DFT results

According to PET-OMAD-S (machine-learned potential), Pb7S6Se(100) (space group C2/m, #12) (8.6 Å thin film) has a surface energy γ of 0.47 J m⁻².
At the PBE+D3(BJ) level, a freestanding sheet of ordered Sn0.5Ge0.5SSe (space group Pm, #6) (1 monolayer) (remark: doubtful) shows an electron affinity of 5.70 eV.
At the DFT-r2SCAN level, tetragonal HfO2(100) (10.7 Å thin film) shows an ionization energy of 5.98 eV.
At the DFT-PBEsol level, As_{Si} (next to 3 Ge and 1 Si) in ordered Ge0.4Si0.6 (space group P-1, #2) (sublattice concentration 1/18) shows an energy of substitution of 0.51 eV.
According to LDA+U, ZnSe(110) (4.1 Å thin film) has an electron affinity of 3.79 eV. In experiments on it, the electron affinity is 4.12 eV ((110) face, photoemission ionisation energy minus band gap).
According to DFT-PBEsol, ZrTaNbGa9 (space group Cm, #8) has a formation energy of -0.39 eV per atom.
According to DFT (LDA), PtCuAl3(11-20) (space group P3m1, #156) (6.4 Å thin film) (remark: doubtful: it includes the strain energy of another functional's geometry) has a surface energy γ of 1.61 J m⁻².
At the DFT-PBEsol level, TiN shows a DOS within ~0.2 eV of EF of 0.406 states/eV per atom and a ⟨vF⟩ of 7.272 10⁵ m/s.
At the DFT-PBE level, Au substituting for Pt in CoPtNiAl3 (space group C2/m) (1 in 4) shows an a-axis lattice constant of 8.248 angstrom, a unit cell dimension b of 6.176 angstrom, a cell parameter along the c axis of 6.511 angstrom, an avg. dopant–NN distance (14 neighbors) of 2.781 angstrom and a per-atom volume change ΔV/V0 of 1.022 %.
At the DFT-HSE06 level, ordered Hf0.25Zr0.75O2(001) (space group Immm, #71) (10.4 Å thin film) shows a computed E_gap of 4.20 eV.
According to DFT-r2SCAN, W_{Nb} (next to 6 Sb) in ordered Ta0.25Nb0.75As0.5Sb0.5 (space group Pmm2, #25) (W doping level: 16.7%) has an a-axis lattice constant of 3.562 angstrom, a unit cell dimension b of 3.573 angstrom, a cell parameter along the c axis of 12.08 angstrom, an avg. dopant–NN distance (6 neighbors) of 2.740 angstrom and a per-atom volume change ΔV/V0 of -1.119 %.
According to DFT (LDA), the (010) surface of CrB4 (space group Pnnm) (8.2 Å film) has a DOS within ~0.2 eV of EF of 0.338 states/eV per atom.
According to DFT-PBEsol, Ga3AsN2 (space group I-4m2, #119) has an average volume per atom of 14.6 Å3/atom.
At the DFT-PBEsol level, CrTaO4(100) (space group Cmmm, #65) (9.7 Å thin film) shows a surface energy γ of 1.73 J m⁻².
At the DFT-r2SCAN level, a (110)-oriented slab of CeS (film thickness ~10 Å) shows a vacuum work function of 2.35 eV.
At the PET-MAD-S 1.6+D3(BJ) (machine-learned potential) level, a freestanding sheet of BiSb3Te6 (space group Pm, #6) (1 monolayer) shows a formation energy of -0.12 eV per atom.
At the DFT-PBEsol level, Li_{Pd} in C15 Laves phase BaPd2 (sublattice concentration 1/16) (remark: doubtful) shows a DOS within ~0.4 eV of EF of 0.325 states/eV per atom.
At the DFT (LDA) level, a sheet of Ni2PClBr2 (space group Pmm2) (1 layer) (remark: doubtful: it includes the strain energy of another functional's geometry) shows a formation energy of -0.40 eV per atom.
According to WC, In substituting for Sn in MgSnSb2 (space group R3m) (1 in 7) (remark: doubtful) has a DOS within ~0.4 eV of EF of 0.245 states/eV per atom.
According to DFT (LDA), the (001) surface of Cu2Al3 (space group Immm) (6.9 Å film) has a DOS within ~0.2 eV of EF of 0.290 states/eV per atom.
At the DFT-PBEsol level, Pb6SeTe5 (space group P-3m1, #164) shows a computed widest band gap in the vicinity of the Fermi level of 0.556 eV and a computed gap between the highest occupied and lowest unoccupied levels of 0.556 eV.
At the DFT-PBE level, PdFe(11-20) (space group R-3m, #166) (8.1 Å thin film) shows a surface energy γ of 1.65 J m⁻².
According to SevenNet-l3i5 (machine-learned potential), the (110) surface of Heusler TiCo2Sn (space group Fm-3m) (4.3 Å film) has a surface energy γ of 1.22 J m⁻².
According to DFT-r2SCAN, ordered Zr0.5Ti0.5GeO4 (space group Immm, #71) has a mixing enthalpy with respect to Cmmm TiGeO4 and Cmmm ZrGeO4 of 7.311 meV per atom.
At the DFT-PBEsol level, rhombohedral LiNbO3(11-20) (space group R3c, #161) (10.3 Å thin film) shows a mean nearest-neighbour (NN) spacing of 1.878 angstrom, a vertical distance between the film's topmost and bottommost nuclei of 9.625 angstrom and a shortest interatomic distance of 1.767 angstrom.
At the DFT-r2SCAN level, a sheet of Pb4SSe2Te shows a computed E_gap of 1.56 eV.
At the DFT-PBEsol level, h-MgO(0001) (space group P6_3/mmc, #194) (12.7 Å thin film) (remark: doubtful: it includes the strain energy of another functional's geometry) shows a surface energy γ of 0.93 J m⁻². Measurements on MgO (Fm-3m) find a surface energy of 1.2 J/m² (experimental).
At the DFT (LDA) level, Ta2V(001) (space group Fmmm, #69) (6.6 Å thin film) shows a DOS within ~0.2 eV of EF of 1.288 states/eV per atom.
At the DFT-PBE level, MoCr2Ge6(001) (space group C222, #21) (20.0 Å thin film) (remark: doubtful) shows a mean nearest-neighbour (NN) spacing of 2.538 angstrom, a vertical distance between the film's topmost and bottommost nuclei of 18.15 angstrom and a shortest interatomic distance of 2.395 angstrom.
At the DFT-PBEsol level, PtNiGa2(110) (space group P4/mmm, #123) (6.4 Å thin film) shows a mean nearest-neighbour (NN) spacing of 2.515 angstrom, a vertical distance between the film's topmost and bottommost nuclei of 4.553 angstrom and a shortest interatomic distance of 2.417 angstrom.
At the DFT-PBEsol level, Ta2NbN3 (space group P-62c, #190) (remark: doubtful: it includes the strain energy of another functional's geometry) shows a formation energy of -1.32 eV per atom.
According to DFT-PBEsol, a (11-20) film of SrSi2 (about 10 Å thick, with Ba for the outermost Sr) has a vacuum work function of 3.09 eV.